{"formula": "δ-V2O5", "sg": "C2/c", "xc": "PBE+U", "volume [Å^3/atom]": 10.6, "experiment": "V2O5 (Pmmn): volume = 12.91 Å³/atom (diffraction)"}
{"formula": "BaCaO₆Ti₂", "sg": "R3m", "xc": "DFT-r2SCAN", "volume [Å^3/atom]": 12.3}
{"formula": "BaCaMn2Ge2", "sg": "P4/nmm", "xc": "DFT-r2SCAN", "volume [Å^3/atom]": 24.2}
{"formula": "Cl₃Ge₂H₇", "sg": "P1", "xc": "r2SCAN+D4", "volume [Å^3/atom]": 18.3}
{"formula": "Al₃AsO₆", "sg": "R3̄", "xc": "r2SCAN+rVV10", "volume [Å^3/atom]": 10.4}
{"formula": "Be₃Co", "sg": "I4/mmm", "xc": "DFT-r2SCAN", "volume [Å^3/atom]": 8.3}
{"formula": "Ag₂RbS₄V", "sg": "I4̄2m", "xc": "DFT-r2SCAN", "volume [Å^3/atom]": 24.1}
{"formula": "La₃N₇W₂", "sg": "I4/mmm", "xc": "DFT-PBE", "volume [Å^3/atom]": 13.9}